| Compound | Space group | System | Functional | Remark | Result | lab value |
|---|---|---|---|---|---|---|
| ScSi₂NbO₈ | I4̄m2 | +1.2% equibiaxial strain in (001) | MACE-MPA-0 (machine-learned potential) | - | strain energy Es 2.946 meV atom⁻¹; mean biaxial stress (tension positive) 3.533 GPa | - |
| Ga₂Sc₃N₅ | C2/m | -0.75% equibiaxial strain in (001) | PBEsol | - | a-axis lattice constant 9.617 Å; cell length b 4.405 Å; c 6.781 Å; density 5.453 g/cm³; mean nearest-neighbor separation 2.100 Å; smallest first-neighbour distance of gallium 2.051 Å | - |
| Al₃Ga₃AsP₅ | P1 | under 1.5 GPa pressure | PBE | - | reciprocal of the direction-averaged inverse hole effective mass 0.266 m_e | - |
| barium monogermanide | Cmcm | - | PET-OMat-S (machine-learned potential) | - | formation enthalpy -0.61 eV per atom | - |
| fluorite-type In₂Au | - | - | PBE | - | electronic density of states near the Fermi level (within about 0.2 eV) 0.354 states/eV per atom; avg. Fermi velocity vF 11.50 10⁵ m/s | - |
| Co2Te3O9 | P63/m | - | PBE+U | - | formation enthalpy -1.34 eV per atom | - |
| La2WO6 | I-42m | - | PBEsol | - | formation enthalpy -2.99 eV per atom | La2WO6 (phase not stated): formation enthalpy = -2807 kJ/mol, or -3.233 eV/atom |
| ZrHf₄N₅ | R3̄m | - | r2SCAN | doubtful: it includes the strain energy of another functional's geometry | formation enthalpy -1.99 eV per atom | - |
| Ni₂Pt₂GeSi₃ | Pm | +1.5% strain applied along the [010] axis | PBEsol | - | volume 13.7 A^3/atom | - |
| PbAu₂Ca₂ | P4/mbm | - | r2SCAN | - | electronic density of states near the Fermi level (within about 0.2 eV) 0.381 states/eV per atom | - |
| CdI2-type tin diselenide | - | -1% strain applied along the [11̄00] axis | PBE+D3(BJ) | - | strain energy Es 0.723 meV atom⁻¹; axial stress under uniaxial loading (tensile positive) -0.903 GPa | - |
| Ga₄SeTe₅ | Cm | under 4 GPa pressure | rev-vdW-DF2 | - | electronic density of states near the Fermi level (within about 0.2 eV) 0.280 states/eV per atom | - |
| Sn₂ZrHfO₈ | Cmm2 | - | PBE | - | reciprocal of the direction-averaged inverse hole effective mass 1.800 m_e | - |
| MoWGe₂Si₂ | Cm | -2% equibiaxial strain in (001) | PBEsol | - | maximum first-shell W–neighbour separation r_max 2.713 Å; strain perpendicular to the (001) plane 0.738 % | - |
| silver aluminum telluride | I4̄2d | +0.8% equibiaxial strain in (001) | PET-OMat-S (machine-learned potential) | - | volume 31.6 A^3/atom | unstrained AgAlTe2 (I-42d): volume = 29.31 Å³/atom (diffraction) |
| VCoNiSi | I-4m2 | at 16 GPa | PBE | - | electronic density of states near the Fermi level (within about 0.4 eV) 0.926 states/eV per atom | - |